## monoclinic K2CuSi4O10 (P2_1/m)
DFT (r2SCAN) results
cell volume per atom: 14.1 Å^3/atom
observed: volume 14.14 Å³/atom (diffraction)

## orthorhombic PuAsN (Cmcm)
DFT (r2SCAN) results
net spin moment: 1.38 Bohr magnetons per atom

## monoclinic Y2Si (C2/m)
DFT (r2SCAN) results
cell volume per atom: 25.8 Å^3/atom

## orthorhombic La2Mg4RhAg (Amm2)
DFT (r2SCAN) results
modulus of rigidity: 23.7 GPa
E-modulus: 61.2 GPa
Poisson's ratio (μ): 0.29
mass per unit volume: 5.01 g cm⁻³
bulk modulus B: 48.8 GPa
AU: 1.2

## orthorhombic ScZrZn4 (Immm)
DFT (r2SCAN) results
⟨q_Bader⟩(Sc): 1.53 e
⟨q_Bader⟩(Zr): 1.32 e
⟨q_Bader⟩(Zn): -0.71 e

## monoclinic CsInIBr (Pm)
hybrid DFT (HSE06) results
calculated minimum vertical gap between the valence and conduction bands: 2.67 eV
calculated band gap with SOC: 2.21 eV
calculated spin-orbit-corrected direct band-gap energy: 2.61 eV

## spinel Y2CdSe4 (Fd-3m)
r2SCAN+rVV10 results
mean Y Bader volume: 15.1 Å³
mean Cd Bader volume: 22.5 Å³
mean Se Bader volume: 36.6 Å³

## monoclinic CsNaAgH3 (P2_1/m)
DFT (r2SCAN) results
energy above hull (E_hull): 67 meV atom⁻¹
cohesive energy: 2.06 eV/atom
mass per unit volume: 3.56 g cm⁻³